tetragonal CuZn$_2$AlS$_4$ [I$\bar{4}$] by r²SCAN+D4 -> calculated band gap 2.25 eV
orthorhombic OsOI$_2$ [Immm] by HSE12s -> calculated band gap 0.00 eV
cubic trimanganese silicide [Pm$\bar{3}$n], same cell size and shape as Mo$_3$Si by HISS -> calculated band gap 0.00 eV; vs observed: unstrained Mn3Si (Fm-3m): band gap = 0 eV (metallic, no gap)
cubic Zn$_3$Ge [Pm$\bar{3}$m], same cell size and shape as Cu$_3$Ge by HSE06 -> calculated band gap 0.00 eV
trigonal SrSnV$_2$O$_8$ [P$\bar{3}$m1], -3% (11$\bar{2}$0) biaxial strain by PBEsol -> calculated band gap 3.23 eV
monoclinic zirconium triselenide [P2$_1$/m], -1.5% (001) biaxial strain by SCAN+rVV10 -> calculated band gap 0.26 eV; vs observed: unstrained ZrSe3 (ZrSe3 type, P21/m): optical gap = 1.25 eV
CdI2-type hafnium disulfide, at 1 gigapascals by HSE06+D3(BJ) -> calculated band gap 1.70 eV; vs observed: HfS2 (1T octahedral layered, P-3m1) at ambient pressure: band gap = 1.96 eV
A15 V3Ga [Pm-3n] by optPBE-vdW -> calculated band gap 0.00 eV; vs observed: band gap = 0 eV (β, Cr3Si type, a metal, no gap)
tetragonal Ca$_2$Ag$_3$La [P4/mmm], same cell size and shape as Ca$_2$Mg$_3$La by PBEsol -> calculated band gap 0.00 eV
Y2BiTe [R-3m] by r2SCAN -> calculated band gap 0.00 eV
Rb2K3AuO2Te [Pmm2], on the lattice of Rb2K3AgO2Te by RS-DDH -> calculated band gap 3.53 eV
rhombohedral CaSc$_2$ZrO$_6$ [R3], +2.4% [11$\bar{2}$0]/[0001] shear strain by r²SCAN0 -> calculated band gap 7.23 eV
hexagonal diamond Si [P63/mmc], -1.5% biaxial strain in the (10-10) plane by HSE06 -> calculated band gap 0.71 eV; vs observed: unstrained Si (4-layer polytype, P63/mmc): band gap = 1.2 eV (optical transmission)
triclinic KB$_3$S$_5$ [P1] by mBEEF -> calculated band gap 3.10 eV
tetragonal Ta$_2$Au [I4/mcm], same cell size and shape as Zr$_2$Au by r2SCAN -> calculated band gap 0.00 eV
tetragonal AgCd$_2$GaTe$_4$ [I$\bar{4}$2m], -0.5% (001) biaxial strain by HSE06 -> calculated band gap 1.36 eV
Y3GeC [Pm-3m] by HISS -> calculated band gap 0.00 eV
monoclinic TaNO [C2/m], +1.2% (100) biaxial strain by optB86b-vdW -> calculated band gap 2.11 eV; vs observed: unstrained TaNO (C2/m): band gap = 2.03 eV (powder, optical)
BeCdO2 [I-42d], +1% uniaxial strain along [100] by r2SCAN -> calculated band gap 1.91 eV
tetragonal K$_4$OBr$_2$ [I4/mmm] by HSE06 -> calculated band gap 2.19 eV
orthorhombic LuCoC$_2$ [Amm2], +1.5% [001]/[010] shear strain by HSE06 -> calculated band gap 0.00 eV; vs observed: unstrained LuCoC2 (Amm2): band gap = 0 eV (a metal, no gap)
orthorhombic WRu$_3$N$_4$ [Pmm2] by PBEsol -> calculated band gap 0.00 eV
orthorhombic CoPt$_3$Si$_8$ [Cmmm] by r²SCAN+SOC -> calculated band gap 0.00 eV
Pb2HgSnSe4 [R-3m] by r²SCAN+rVV10 -> calculated band gap 0.19 eV
trigonal SnHfS$_2$Se$_2$ [P3m1], same cell size and shape as SnPtS$_2$Se$_2$ by HSE06 -> calculated band gap 1.22 eV
rhombohedral aluminum monotelluride [R$\bar{3}$m], initial space group C2/m by r²SCAN50 -> calculated band gap 3.56 eV
tetragonal ordered Ge$_{0.125}$Si$_{0.875}$ [I$\bar{4}$2m], +2% (001) biaxial strain by GFN1-xTB (tight binding) -> calculated band gap 0.32 eV
Hf2VCN2 [Cm] by PBEsol -> calculated band gap 0.00 eV
RbKAuSb [P21/m] by BEEF-vdW -> calculated band gap 1.11 eV
tetragonal Ag$_2$GaBS$_4$ [I$\bar{4}$] by HSE06 -> calculated band gap 2.85 eV
monoclinic In$_2$TaNbO$_8$ [P2] by HSE06 -> calculated band gap 4.98 eV
monoclinic V$_2$Al$_3$ [C2/m] by r2SCAN -> calculated band gap 0.00 eV